{"formula": "Hf5Nb3N8", "sg": "P2/m", "case": "neutral Nb vacancy (site 1 of 2), 32-atom cell, from the pure elements", "xc": "PET-OMat-S (machine-learned potential)", "formation enthalpy [eV]": 0.5}
{"formula": "zinc-blende GaAs", "sg": "F-43m", "case": "(110) surface, 10.2 Å film", "xc": "SCAN", "EA [eV]": 4.1, "experiment": "electron affinity 4.07 eV (single crystal, (110) face, photoelectric threshold minus gap)"}
{"formula": "MnCoFe4O8", "sg": "F-43m", "xc": "LDA (VWN)", "magnetization M [μ_B/atom]": 0.9, "experiment": "Co0.5Mn0.5Fe2O4 (Fd-3m): saturation moment per atom 0.53 μB (nanostructure, 4.2 K, VSM to 12 T)"}
{"formula": "IrNiSi2(110) surface", "sg": "Pmm2", "case": "6.7 Å film", "xc": "PBEsol", "⟨d_NN⟩ [Å]": 2.323, "film thickness (nucleus to nucleus) [Å]": 4.673, "minimum interatomic distance [Å]": 2.244}
{"formula": "WMoS2Se2", "sg": "P-6m2", "case": "neutral Se-on-Mo antisite, 24-atom cell, from the pure elements", "xc": "PBE+D3(BJ)", "formation enthalpy [eV]": 5.4}
{"formula": "wurtzite ZnO", "sg": "P63mc", "xc": "HSE06@PBE", "calculated E_g (direct) [eV]": 2.457, "experiment": "band gap 3.4 eV (wurtzite, 300 K)"}
{"formula": "In2Al2N3P", "sg": "Cm", "case": "S replacing N (next to 2 Al), 1 in 12", "xc": "r²SCAN", "ΔE_sub [eV]": 0.3}
{"formula": "FePdNi2(100) surface", "sg": "I4/mmm", "case": "7.3 Å film", "xc": "EAM (force field)", "specific surface energy [J m⁻²]": 1.7}
{"formula": "K2CuTiS4", "sg": "P-6m2", "xc": "PBEsol", "density of states N(E) averaged over approximately E_F ± 0.4 eV [states/eV per atom]": 0.471, "spin polarisation of the electronic states near the Fermi level [%]": -20.22, "maximum local spin moment [μ_B]": 0.229}
{"formula": "La2AlRu3", "sg": "R-3m", "xc": "PBE", "formation energy per atom [eV/atom]": -0.3}
{"formula": "YAgTe2(100) surface", "sg": "P-421m", "case": "17.3 Å film", "xc": "HSE06", "calculated energy gap [eV]": 1.3}
{"formula": "SrGaAl(11-20) surface", "sg": "P-6m2", "case": "4.4 Å film", "xc": "PBEsol", "vacuum work function [eV]": 3.1}
{"formula": "alpha-Cr(110) surface", "case": "10.1 Å film", "xc": "PBE", "remark": "doubtful", "vacuum work function [eV]": 4.8, "experiment": "Cr (Im-3m): work function 4.5 eV (approximate)"}
{"formula": "K2NaGaAs2", "sg": "C2/c", "xc": "r²SCAN", "calculated largest energy gap near the Fermi level [eV]": 1.411, "calculated gap between the highest occupied and lowest unoccupied levels [eV]": 1.411}
{"formula": "Zn5CdW2N8", "sg": "P1", "xc": "HSE06@PBE", "calculated energy gap [eV]": 3.5}
{"formula": "ordered Cd0.5Hg0.5Te", "sg": "R3m", "case": "In replacing Hg, 1 in 7", "xc": "r²SCAN", "remark": "doubtful", "ΔE_sub [eV]": -0.2}
{"formula": "PbSnSeTe(11-20) surface", "sg": "R3m", "case": "6.6 Å film", "xc": "PET-MAD-S 1.6 (machine-learned potential)", "specific surface energy [J m⁻²]": 0.4}
{"formula": "ScGaO3", "sg": "C2/m", "xc": "PBE", "arithmetic mean of the Voigt and Reuss shear moduli [GPa]": 64.66, "Hill-averaged Young's modulus [GPa]": 168.6, "VRH Poisson's ratio": 0.304, "aggregate compressional wave velocity V_P [km/s]": 7.193, "shear sound speed (polycrystalline) [km/s]": 3.819}
{"formula": "face-centered cubic Co(111) surface", "case": "16.2 Å film", "xc": "PW91", "density of states N(E) averaged over approximately E_F ± 0.2 eV [states/eV per atom]": 1.053, "spin polarisation of the electronic states near the Fermi level [%]": -70.80, "maximum local spin moment [μ_B]": 1.779}
{"formula": "WO3", "sg": "P4/mmm", "case": "neutral O interstitial, under +2% of biaxial strain in the (001) plane, 32-atom cell, O-rich", "xc": "r²SCAN", "remark": "doubtful: it includes the strain energy of another functional's geometry", "formation enthalpy [eV]": 3.2}
{"formula": "Cs2RbI3(110) surface", "sg": "I4/mmm", "case": "7.5 Å film", "xc": "PBE+D3", "EA [eV]": 1.4}
{"formula": "Li2PtH4", "sg": "I4/mmm", "case": "neutral Li vacancy defect, 28-atom cell", "xc": "PBE", "remark": "doubtful: the moment doesn't fit the electron count, so bands are partly filled on this k-mesh", "total spin magnetic moment of the cell [μ_B]": 0.874, "maximum local spin moment [μ_B]": 0.141}
{"formula": "Li2IrReO6", "sg": "R3", "case": "neutral Li interstitial, 40-atom cell, from the pure elements", "xc": "RPBE", "remark": "doubtful: it includes the strain energy of another functional's geometry", "formation enthalpy [eV]": -1.3}
{"formula": "willemite-II Si3N4", "sg": "I-43d", "case": "neutral H interstitial, 28-atom cell, Si-rich", "xc": "PBEsol+D3", "remark": "doubtful: it includes the strain energy of another functional's geometry", "formation enthalpy [eV]": 2.6}
{"formula": "MgZn2CdO4", "sg": "Pm", "xc": "SCAN", "calculated energy gap [eV]": 1.2}
{"formula": "Hf3Ru3BiP2", "sg": "P-6", "xc": "PBEsol", "density of states N(E) averaged over approximately E_F ± 0.4 eV [states/eV per atom]": 0.491}
{"formula": "GeSb2Te4", "sg": "R3m", "case": "Sn substituting for Sb (site 2 of 2), 1 in 8", "xc": "PET-OMat-S (machine-learned potential)", "remark": "doubtful: it includes the strain energy of another functional's geometry", "ΔE_sub [eV]": -0.5}
{"formula": "Ag", "sg": "Fm-3m", "case": "neutral O interstitial, 27-atom cell, from the pure elements", "xc": "WC", "remark": "doubtful: it includes the strain energy of another functional's geometry", "formation enthalpy [eV]": 0.2}
{"formula": "Ge7C", "sg": "P-43m", "xc": "LDA", "formation energy per atom [eV/atom]": 0.3}
{"formula": "WSeTe", "sg": "Pm", "case": "2D sheet, 2 layers", "xc": "PBEsol", "calculated E_g (direct) [eV]": 1.133}
{"formula": "FeNbO4", "sg": "Cmmm", "case": "neutral Fe-on-Nb antisite, 36-atom cell", "xc": "PBE", "average nearest-neighbor outward relaxation at the defect site [Å]": 0.055, "greatest distance moved by any host atom [Å]": 0.150}
{"formula": "ordered Ge0.5Sn0.5O2", "sg": "C2", "xc": "PBEsol", "volume per atom [A^3/atom]": 20}